Computed values

Ti₂Nb₇Cu (space group R-3m, No. 166) was studied in DFT-r2SCAN, where its formation enthalpy equals 0.03 eV/atom. Y₂FeGe₆ (space group Amm2, No. 38) was studied in DFT-r2SCAN, where its mass density equals 6.30 g/cc, its decomposition energy (negative if stable) equals 83 meV atom⁻¹, its crystal binding energy relative to isolated atoms equals 4.41 eV/atom and its density of states at the Fermi level equals 0.35 per eV per atom. PaNiGe (space group F-43m, No. 216) was studied in DFT-r2SCAN, where its calculated bandgap energy equals 0.00 eV. Within r2SCAN+rVV10, KH₃PO₄F (space group P6₃, No. 173) is found to have a V/N of 10.6 Å3/atom. In experiments on KH3PO4F (P21/c), the volume is 11.34 Å³/atom (150 K, diffraction). Within r2SCAN+D3, Gd₂TeS₂ (space group P-3m1, No. 164) is found to have a net spin moment of 0.00 μ_B/atom. LiLa₂RuO₆ (space group R-3, No. 148) (double counting: following, kelvin: 600) was studied in PBEsol+DMFT at 600 K, where its proportion of states on the magnetic ions at that gap's poorer edge equals 49 %. Within r2SCAN+U, Ca₂HfVO₆ (space group P2₁/c, No. 14) is found to have a V/N of 11.7 Å3/atom. RhTeI (space group P6₃mc, No. 186) was studied in r2SCAN+rVV10, where its net spin moment equals 0.00 μ_B/atom. RbAu₂Sb (space group P6₂22, No. 180) was studied in DFT-HSE06, where its calculated direct band gap equals 1.75 eV and its mass density equals 5.40 g/cc. Within r2SCAN+rVV10, Li₅Yb₂Bi₂As (space group I4mm, No. 107) is found to have a V/N of 20.9 Å3/atom. BiTe₂Br₄ (space group P-1, No. 2) was studied in r2SCAN+D4, where its net spin moment equals 0.00 μ_B/atom. Within DFT-r2SCAN, WMo₂Si₆ (space group C222, No. 21) is found to have a V/N of 13.3 Å3/atom.